compound	symmetry	case	functional	remark	result	observed
LaCuO2	#194	-	SevenNet-0 (machine-learned potential)	-	ΔEf -2.37 eV/atom	-
BaZn	#63	-	optB88-vdW	-	mean density of states in a window of roughly ±0.2 eV centred on EF 0.904 states/eV per atom; mean Fermi speed 2.898 10⁵ m/s	-
InNbO4	#30	ε_biax = -2.4% in the (001) plane	r2SCAN+D3(BJ)	-	lowest zone-centre optic mode frequency (negative when imaginary) 131.1 1/cm; average high-frequency dielectric constant 4.761; orientationally averaged refractive index in the long-wavelength limit 2.182	-
Cu3SbS4	#215	constrained to the Cu3AsS4 lattice	HSE06	doubtful	theoretical minimum direct band gap 0.664 eV	Cu3SbS4 (I-42m): optical gap 0.9 eV (roughly, at room temperature, by diffuse reflectance, on a polycrystal)